Calculated properties

Li2MgSiTe3Se (Pna2_1) was studied in DFT-r2SCAN, where its E_f equals -0.8 eV/atom.

Within r2SCAN+U, Zn2CoTa2O8 (C2/c) is found to have an E_f of -2.5 eV/atom.

WOs5Al7 (I4mm) was studied in DFT-r2SCAN, where its E_f equals -0.5 eV/atom.

Within r2SCAN+rVV10, rock-salt YSb is found to have an E_f of -1.4 eV/atom. Measurements on YSb (Fm-3m) find a formation enthalpy of -249.3 kJ/mol (powder, high-temperature direct synthesis calorimetry).

Within r2SCAN+U, brownmillerite Ca2Fe2O5 is found to have an E_f of -2.5 eV/atom. In the lab, it shows a formation enthalpy of -511.3 kcal/mol (298 K).

Within r2SCAN+rVV10, Rb2Co3Ga13 (Cmcm) is found to have an E_f of -0.2 eV/atom.

Within DFT-HSE06, K6Si2H5S4Cl (I4) is found to have an E_f of -0.9 eV/atom.

Within DFT-r2SCAN, Zr36Cd15In3N19 (P3m1) is found to have an E_f of -1.1 eV/atom.

Pt3Au (R-3m) was studied in DFT-r2SCAN, where its E_f equals 0.0 eV/atom.

Within DFT-r2SCAN, CaGeF6 (R-3) is found to have an E_f of -3.3 eV/atom.

Within r2SCAN+rVV10, Cs3ScTe3 (C2/m) is found to have an E_f of -1.4 eV/atom.

LaHg11 (I4_1/amd) was studied in DFT-r2SCAN, where its E_f equals -0.1 eV/atom.

Sc2WO6 (P2_1/c) was studied in DFT-r2SCAN, where its E_f equals -3.2 eV/atom.

Within r2SCAN+U, NiMnAl2O6 (R3) is found to have an E_f of -2.5 eV/atom.

Within DFT-PBEsol, Ti3WSiB7 (Cmcm) is found to have an E_f of -0.9 eV/atom.

Al5GeP4 (I-4m2) was studied in DFT-PBEsol, where its E_f equals -0.4 eV/atom.

Within DFT-r2SCAN, NiNb2O6 (Pbcn) is found to have an E_f of -2.6 eV/atom.

Within DFT (LDA), Ni5Be4Si2 (Immm) is found to have an E_f of -0.5 eV/atom.

RuNbO4 (P-42_1m) was studied in DFT-r2SCAN, where its E_f equals -2.1 eV/atom.

V3AuC2 (P63/mmc) (no spin) was studied in DFT-r2SCAN, where its E_f equals -0.5 eV/atom.

Within HSEsol, Ba12Zn11PdZr2S28 (Fmm2) is found to have an E_f of -1.7 eV/atom.

InTaN2 (Ima2) was studied in DFT-r2SCAN, where its E_f equals -0.6 eV/atom.

Cd14AuScZr2Ti14O48 (R3) was studied in DFT-r2SCAN, where its E_f equals -2.6 eV/atom.

Within DFT-r2SCAN, Nb2O5 (I4/m) is found to have an E_f of -2.8 eV/atom. Experimentally, Nb2O5 (phase not stated) has a formation enthalpy of -1901 kJ/mol, or -2.815 eV/atom (298 K).

Within DFT-HSE06, Ac2Hf2O7 (Fd-3m) is found to have an E_f of -3.6 eV/atom.

KTa4Si8N16 (P-6m2) was studied in DFT-r2SCAN, where its E_f equals -1.2 eV/atom.

LuAG (Lu3Al5O12) was studied in DFT-r2SCAN, where its E_f equals -3.6 eV/atom.

Mg3PN (Pnma) was studied in DFT-r2SCAN, where its E_f equals -0.9 eV/atom.

Ac6TaO12 (R-3) was studied in DFT-r2SCAN, where its E_f equals -3.5 eV/atom.

Li2ScZrPd2 (P4mm) was studied in DFT-r2SCAN, where its E_f equals -0.5 eV/atom.

Ti2RuAu2 (I4/mmm) was studied in DFT-r2SCAN, where its E_f equals -0.5 eV/atom.

Within DFT-r2SCAN, Fe15Co12Cu2Ga3 (R-3m) is found to have an E_f of -0.1 eV/atom.